Simulation summary

1. trigonal Ga2InAsSb2 (#156): DFT-PBE density of states N(E) averaged over approximately E_F ± 0.2 eV 0.072 states/eV per atom
2. B20 MnSi (#198), uniaxial strain ∥ [111]: +1.6%, transverse dimensions constant: DFT-PBEsol density of states N(E) averaged over approximately E_F ± 0.2 eV 0.666 states/eV per atom, spin polarisation in the vicinity of the Fermi level -42.92 %, largest local magnetic moment (spin contribution) 1.022 Bohr magnetons, energy difference ΔE with respect to the unstrained lattice 3.398 meV atom⁻¹, axial stress under uniaxial loading (tensile positive) 6.518 GPa [lab value: unstrained MnSi (cubic B20, P213): ordered moment = 0.4 μB (for Mn, 0 K)]
3. tetragonal FeSe (#129): rev-vdW-DF2 (remark: not the ground state; doubtful) density of states N(E) averaged over approximately E_F ± 0.2 eV 0.766 states/eV per atom, average electron speed at the Fermi level 2.423 10⁵ m/s
4. trigonal NbTiSSe3 (#156), under an applied pressure of 3 GPa: DFT (LDA) density of states N(E) averaged over approximately E_F ± 0.2 eV 0.502 states/eV per atom
5. hexagonal CaZnGeSb2 (#187): r2SCAN+rVV10 density of states N(E) averaged over approximately E_F ± 0.2 eV 0.301 states/eV per atom
6. Mn6AgAlC2 (P4/mmm): DFT (r2SCAN) density of states N(E) averaged over approximately E_F ± 0.2 eV 0.422 states/eV per atom, spin polarisation in the vicinity of the Fermi level -16.47 %, largest local magnetic moment (spin contribution) 3.111 Bohr magnetons
7. tetragonal Th3Ge2 (#127), under biaxial strain of -2.25% in the (001) plane: DFT-PBEsol density of states N(E) averaged over approximately E_F ± 0.2 eV 0.866 states/eV per atom, energy difference ΔE with respect to the unstrained lattice 11.99 meV atom⁻¹, average in-plane stress (σ_xx + σ_yy)/2 (tensile > 0) -3.235 GPa
8. cubic ordered CdSe0.25S0.75 (#221): DFT (LDA) (remark: doubtful) density of states N(E) averaged over approximately E_F ± 0.2 eV 0.110 states/eV per atom
9. orthorhombic SnTe (#63), under uniaxial strain of -1.5% in the [100] direction: DFT (LDA) density of states N(E) averaged over approximately E_F ± 0.2 eV 0.035 states/eV per atom
10. Fe3C (Cmcm), at 6 GPa: DFT-PBE density of states N(E) averaged over approximately E_F ± 0.2 eV 0.845 states/eV per atom, spin polarisation in the vicinity of the Fermi level -10.13 %, largest local magnetic moment (spin contribution) 1.796 Bohr magnetons
11. hexagonal NbMoPt6 (#187), under uniaxial strain of +2% in the [0001] direction: WC density of states N(E) averaged over approximately E_F ± 0.2 eV 0.556 states/eV per atom
12. Bi2FeAlO6 (C2/m), at 2 GPa: DFT-PBEsol density of states N(E) averaged over approximately E_F ± 0.2 eV 0.286 states/eV per atom, spin polarisation in the vicinity of the Fermi level -59.89 %
13. tetragonal Th2Tl (#140): DFT-PBEsol density of states N(E) averaged over approximately E_F ± 0.2 eV 1.033 states/eV per atom
14. bcc Co: DFT-PBEsol density of states N(E) averaged over approximately E_F ± 0.2 eV 1.497 states/eV per atom, average electron speed at the Fermi level 3.142 10⁵ m/s, spin polarisation in the vicinity of the Fermi level -80.92 %, largest local magnetic moment (spin contribution) 1.731 Bohr magnetons [lab value: Co (Im-3m): ordered moment = 1.7 μB (film, for Co)]
15. trigonal ordered SnSSe0.5Te0.5 (#156): PBE+D3(BJ) density of states N(E) averaged over approximately E_F ± 0.2 eV 0.533 states/eV per atom
16. Ti2PSn (P63/mmc): DFT-PBE density of states N(E) averaged over approximately E_F ± 0.2 eV 0.795 states/eV per atom